First-principles data

## Ag2Al3Cu7 (Imm2, #44)
r2SCAN+D3(BJ)-ATM results
V/N: 13 Å3/atom

## Si2Sn3 (Imma, #74)
PBEsol results
V/N: 28 Å3/atom

## IrPTe (Pbca, #61)
r2SCAN results
V/N: 19 Å3/atom

## Ir2RhAl8 (Immm)
PBEsol results
V/N: 15 Å3/atom

## CuFe2S3 (Pnma, #62)
r2SCAN results
V/N: 15 Å3/atom

## Y4RuSe3 (Cmmm)
r2SCAN results
V/N: 24 Å3/atom

## AgAuCdO4 (P-1, #2)
r2SCAN results
V/N: 13 Å3/atom

## Ba2Mg3Pt2 (C2/m, #12)
MACE-MPA-0 (machine-learned potential) results
V/N: 27 Å3/atom

## BaIrGeO6 (P312)
r2SCAN results
remark: not the ground state
V/N: 15 Å3/atom

## PdTa5 (P-1, #2)
PBEsol results
V/N: 17 Å3/atom

## Ga4P3Sb (I-42m, #121)
MACE-MPA-0 (machine-learned potential) results
V/N: 23 Å3/atom

## Pt3ScZn3Zr2 (Amm2, #38)
PBEsol results
V/N: 17 Å3/atom

## CoFeInTi (F-43m, #216)
r2SCAN results
V/N: 14 Å3/atom

## HgZnSe2 (Cm)
r2SCAN results
V/N: 26 Å3/atom

## GeNiRuSi (P21, #4)
PBEsol results
V/N: 13 Å3/atom

## Li2O3Pb (C2/c, #15)
MACE-MPA-0 (machine-learned potential) results
V/N: 11 Å3/atom

## Ge6MgNi6 (P6/mmm, #191)
r2SCAN results
V/N: 13 Å3/atom

## LiMg3Pd18W2 (I4mm, #107)
r2SCAN results
V/N: 15 Å3/atom

## Ag3Au3In2 (Pmmm, #47)
PBEsol results
V/N: 18 Å3/atom

## Ge4Ni3Pd3Pt2Si4 (I4mm, #107)
PET-OMat-S (machine-learned potential) results
V/N: 14 Å3/atom

## NiAg3Cu2Al8 (Pm)
HSE06 results
V/N: 15 Å3/atom

## CsCuO (I4/mmm, #139)
vdW-DF3-opt1 results
V/N: 23 Å3/atom
experiment: CsCuO (Ama2): volume = 25.60 Å³/atom (diffraction)

## BaLaGeSn (Amm2)
PBEsol results
V/N: 31 Å3/atom

## O8Ti5Zr (Cmmm, #65)
r2SCAN results
V/N: 10 Å3/atom